{"compound": "TlInBi2", "space_group": "No. 51", "method": "DFT-r2SCAN", "remark": "doubtful", "density of states within about 0.2 eV of the Fermi energy [states/eV per atom]": 0.404}
{"compound": "Ge2Sb2Se5", "space_group": "No. 164", "system": "nanosheet, layer number N = 1", "method": "DFT (LDA)", "electron affinity χ [eV]": 4.96}
{"compound": "gallium(III) telluride (010) surface", "space_group": "No. 9", "system": "6.4 Å thick layer", "expt.": "bulk Ga2Te3 (F-43m): band gap 1.3 eV", "method": "HSE06@PBE", "calculated band gap [eV]": 1.20}
{"compound": "NbMoS4", "system": "Bi_Mo defect in a sheet, in-plane strain εxx = εyy = -1%, 25% Bi", "method": "revPBE", "work function Φ [eV]": 5.75}
{"compound": "IrSn2", "space_group": "No. 225", "system": "Pt_Ir defect, with 25% platinum", "method": "DFT-r2SCAN", "remark": "doubtful", "density of states within about 0.4 eV of the Fermi energy [states/eV per atom]": 0.307}
{"compound": "C11b Hf2Cu (001) surface", "system": "22.3 Å thick layer", "method": "WC", "remark": "doubtful: it includes the strain energy of another functional's geometry", "surface energy per unit area [J/m2]": 2.74}
{"compound": "H2Al2SO3", "system": "nanosheet", "method": "DFT-PBEsol", "thickness d from the bottommost to the topmost atom [Å]": 5.649, "a [Å]": 3.067, "cell parameter along the b axis [Å]": 3.631, "average distance between each O atom and its closest neighbour [Å]": 1.559, "average distance between each S atom and its closest neighbour [Å]": 1.365}
{"compound": "B2 KCl", "space_group": "Pm-3m", "system": "S substituting for Cl, 1 in 16", "method": "DFT (LDA)", "total magnetization of the cell [μB]": 1}
{"compound": "NaGaTe2", "space_group": "I4/mcm", "system": "(101) surface, 7.8 Å film", "method": "DFT-PBEsol", "electron affinity χ [eV]": 3.87}
{"compound": "Hf2Zr3C2N3", "space_group": "No. 71", "method": "DFT-PBEsol", "formation energy from the elements [eV per atom]": -1.62}
{"compound": "ZrSi2", "space_group": "Fddd", "expt.": "ZrSi2 (Cmcm): volume 16.79 Å³/atom (diffraction)", "method": "DFT-r2SCAN", "atomic volume [Å^3/atom]": 16.6}
{"compound": "Si3CGe2", "space_group": "I-4m2", "system": "N substituting for C, 1 in 5", "method": "DFT (LDA)", "substitution energy E_sub [eV]": -2.54}
{"compound": "RuRh3", "space_group": "No. 221", "expt.": "Rh0.75Ru0.25 (alloy, Fm-3m): Debye temperature 396.9 K (calorimetric, from 1.4 to 4.2 K data, low-temperature specific heat)", "method": "DFT-r2SCAN", "polycrystalline transverse sound velocity [km/s]": 3.807, "elastic Debye temperature θD [K]": 526.3}
{"compound": "ScB2N3", "space_group": "No. 12", "method": "PET-OMAD-S (machine-learned potential)", "atomic volume [Å^3/atom]": 8.8}
{"compound": "Ni6Cu2AgIn3", "space_group": "No. 187", "method": "DFT-PBEsol", "theoretical density [g/cm^3]": 8.440, "average nearest-neighbor distance [Å]": 2.504, "a [Å]": 4.904, "length of lattice vector c [Å]": 8.798, "mean nearest-neighbour (NN) distance of silver for a coordination number of 13 [Å]": 2.918, "mean nearest-neighbour (NN) distance of copper for a coordination number of 13 [Å]": 3.010}
{"compound": "Mo2CuAl5", "space_group": "P4/mmm", "system": "neutral Al vacancy (next to 6 Al, 2 Cu and 4 Mo), 32-atom cell, from the pure elements", "method": "LAK", "remark": "doubtful: it includes the strain energy of another functional's geometry", "formation energy E_f [eV]": 3.28}
{"compound": "face-centered cubic barium (111) surface", "system": "10.7 Å thick layer", "expt.": "Ba (Im-3m): work function 2.52 eV (thermionic)", "method": "DFT (LDA)", "work function Φ [eV]": 2.59}
{"compound": "HgTe", "space_group": "F-43m", "system": "(110) surface, 11.6 Å film", "method": "DFT-PBEsol", "average nearest-neighbor distance [Å]": 2.775, "separation of the film's two opposite outermost atomic planes [Å]": 9.612, "shortest nearest-neighbor distance [Å]": 2.753}
{"compound": "TiTa2NbC4 (11-20) surface", "space_group": "No. 160", "system": "7.9 Å thick layer", "method": "DFT-PBE", "density of states within about 0.2 eV of the Fermi energy [states/eV per atom]": 0.363}
{"compound": "KBi2", "space_group": "No. 227", "system": "V_Bi^{×} defect, supercell of 24 atoms", "method": "DFT-PBE", "remark": "doubtful: the k-mesh, or the interpolation on it, may be too coarse", "density of states within about 0.4 eV of the Fermi energy [states/eV per atom]": 0.317}
{"compound": "AgCu2Sn (010) surface", "space_group": "No. 11", "system": "6.7 Å thick layer", "method": "DFT-PBE", "surface energy per unit area [J/m2]": 0.72}
{"compound": "WMo", "space_group": "Cmmm", "system": "(010) surface, 4.5 Å film", "method": "optB88-vdW", "remark": "doubtful: it includes the strain energy of another functional's geometry", "surface energy per unit area [J/m2]": 3.10}
{"compound": "MgMnS2 (010) surface", "space_group": "No. 8", "system": "3.6 Å thick layer", "method": "DFT-PBE", "remark": "not the ground state", "average nearest-neighbor distance [Å]": 2.391, "separation of the film's two opposite outermost atomic planes [Å]": 2.137, "shortest nearest-neighbor distance [Å]": 2.383}
{"compound": "spinel magnesium thioaluminate", "method": "DFT-PBE", "formation energy from the elements [eV per atom]": -1.20}